Task: estimate the SevenNet-0 (machine-learned potential) result for EuNi2As2 (I4/mmm).
Answer: average volume per atom 17 Å^3/atom

Task: estimate the SevenNet-l3i5 (machine-learned potential) result for TaW3Ag (Cm) (5 GPa).
Answer: average volume per atom 16 Å^3/atom

Q: What does PBEsol give for PbHf3C3Sn (P3m1) (6 GPa)?
A: The average volume per atom is 18 Å^3/atom.

When SrAg2Si2 (I4/mmm) at ambient pressure is measured, the volume is 20.11 Å³/atom (diffraction).
Task: estimate the LDA result for SrAg2Si2 (I4/mmm) (at 1 GPa).
Answer: average volume per atom 19 Å^3/atom